First-principles data

According to HSE06@PBE, lithium iridium oxide (Li$_{2}$IrO$_{3}$) (space group C2/m) (+1% [001] uniaxial strain) has a magnetic moment of 0.2 μB/atom.
At the PBE+U level, manganese nickel vanadium oxide (MnNiV$_{4}$O$_{12}$) (space group C2) shows a magnetic moment of 0.4 μB/atom.
According to GGA-PBEsol, the Mn-Fe-Ni compound Mn$_{3}$Fe$_{2}$Ni$_{5}$ (space group P4/mmm) (under biaxial strain of +1.5% in the (001) plane) has a magnetic moment of 2.0 μB/atom.
At the GGA-PBE level, the Fe-Co-Ni compound Fe$_{2}$CoNi (space group P4/mmm) (-0.5% [001] uniaxial strain) shows a magnetic moment of 1.9 μB/atom.
According to revPBE, a sheet of iron bismuth selenide (FeBi$_{2}$Se$_{4}$) (+1.5% in-plane biaxial strain) has a magnetic moment of 0.6 μB/atom.
At the GGA-PBE level, EuTe (space group Fm-3m) (+2% uniaxial strain along [111]) shows a magnetic moment of 3.5 μB/atom.
According to GGA-PBEsol, IrNi3 (space group Pmm2) (remark: doubtful) has a magnetic moment of 0.6 μB/atom.
At the GGA-PBEsol level, TiNbCu3 (space group I4mm) (+2.25% shear strain between [110] and [001]) shows a magnetic moment of 0.0 μB/atom.
At the GGA-PBEsol level, iron silicide (Fe$_{3}$Si) (space group Pm-3m) shows a magnetic moment of 1.5 μB/atom. As measured, Fe3Si (Fm-3m) has a saturation moment per atom of 1.2 μB (saturation magnetization).
According to SCAN, VMoSSeTe2 (space group P3m1) has a magnetic moment of 0.2 μB/atom.
At the GGA-PBEsol level, lithium vanadium oxide (Li$_{8}$VO$_{6}$) (space group R-3) (under biaxial strain of +2.25% in the (0001) plane) shows a magnetic moment of 0.1 μB/atom.
According to GGA-PBEsol, indium manganese fluoride (In$_{2}$MnF$_{4}$) (space group I4/mmm) has a magnetic moment of 0.7 μB/atom.